Simulation summary

r2SCAN run on Li₂Be₃Si (R-3m) finished: volume per atom = 11.1 Å³/atom
r2SCAN+rVV10 run on Li₂Si₆O₁₃ (Cc) finished: min ω_opt(Γ) = 43 1/cm, highest Γ-point phonon frequency including LO–TO splitting = 1264 1/cm
PBEsol run on CaAcTl2 (Fm-3m) finished: intrinsic coherence length ξ_0 = 221 nm, product λ⟨ω²⟩ of EPC constant and mean square phonon frequency = 49 meV², superconducting gap anisotropy on the Fermi surface = 10 %, London penetration depth λ_L in the clean limit = 49 nm, ω_ln = 6.2 meV
r2SCAN run on SrBe₂Ge₂ (P4/nmm) finished: fraction of incident solar radiation absorbed by a flat surface = 49 %, −ε′/ε″ (800 nm) = 0.09, optical reflectance for 800 nm light = 54 %, light transmittance τ_v of a layer of thickness 10 nm under daylight illumination = 41 %, absolute reflectance anisotropy between polarizations at 800 nm = 28 points
r2SCAN+U run on HgCo₂O₄ (Fd-3m) finished: ΔE_f = -0.95 eV/atom
r2SCAN run on MgZrH₄ (P4/mmm) finished: magnetization M = 0.00 μB per atom
r2SCAN+rVV10 run on Tl₂CaSe₂ (R-3m) finished: m_h* along the heaviest direction = 0.47 m0, energy separation to the next band at the valence band maximum = 1.39 eV, minimum energy separation to the next conduction band for states near the CBM = 0.43 eV, smallest separation ΔE_min to the next band for near-edge hole states = 1.29 eV, magnitude of the exchange splitting of the conduction band edge = 0.00 eV, energy separation between the VBM and the opposite-spin valence band edge = 0.00 eV
HSE06 run on ordered Mg₀.₂₅Zn₀.₇₅S (P-43m) finished: calculated minimum direct band gap = 3.58 eV; vs expt.: Mg0.25Zn0.75S (alloy, P63mc): band gap = 3.95 eV (film, 300 K, optical transmission)
r2SCAN+rVV10 run on Cd₂PCl (I-42d) finished: volume per atom = 27.3 Å³/atom
r2SCAN, for the best-conducting or the mean polarisation run on CsIr₂Bi₂ (I4/mmm), wavelength: 560, thickness: 10 finished: lowest plasmon energy for the most conductive or the average polarisation = 0.76 eV
r2SCAN+rVV10 run on ThZrN₂I₂ (Pmmn) finished: volume per atom = 25.4 Å³/atom
r2SCAN run on BaAcAgO₃ (Imm2) finished: ρ = 7.13 g cm⁻³, cohesive energy (E_coh) = 5.21 eV/atom
rev-vdW-DF2 run on RbSrCl₃ (Pm-3m) finished: volume per atom = 35.5 Å³/atom
r2SCAN run on CaScB4C2 (Immm) finished: ΔE_f = -0.36 eV/atom
HSE06 with spin-orbit coupling run on CsNa₂Au₃Bi₂ (P-3m1) finished: bandgap calculated using HSE06 with SOC = 0.00 eV, signed inversion gap at the HSE06 level (positive if normal, negative if inverted) = -0.37 eV, topological energy gap from the HSE06 hybrid functional = 0.00 eV
r2SCAN, averaged at 300 K run on ZnAsS₃ (C2/m) finished: average hole effective mass = 0.83 m0